Computed values

With PBE, we obtain for ZnS (P6_3/mmc) a volume per atom of 16.8 A^3/atom. In the lab, ZnS (8-layer polytype, P63mc) shows a volume of 19.71 Å³/atom (diffraction).
With PET-OMat-S (machine-learned potential), we obtain for Mg3CdTe4 (P-43m) a volume per atom of 35.0 A^3/atom.
With EAM (force field), we obtain for hcp Ag (P6_3/mmc) (+0.75% biaxial strain in the (0001) plane) a volume per atom of 17.3 A^3/atom. Experimentally, unstrained Ag (P63/mmc) has a volume of 17.81 Å³/atom (diffraction).
With PBE, we obtain for HfTiNbN3 (P3m1) (-1.6% biaxial strain in the (0001) plane) a volume per atom of 10.5 A^3/atom.
Calculations on InGa3Se3S (P3m1) (+0.5% uniaxial strain along [0001]) with PBE+D3(BJ) yield a volume per atom of 25.1 A^3/atom.
Calculations on Ga3PAs2 (P3m1) (at 4 GPa) with GFN1-xTB (tight binding) yield a volume per atom of 22.1 A^3/atom.
Calculations on K2ZnZrO4 (F-43m) with PBE yield a volume per atom of 22.5 A^3/atom.
With GFN1-xTB (tight binding), we obtain for ZrTi3O8 (Cmmm) a volume per atom of 9.8 A^3/atom.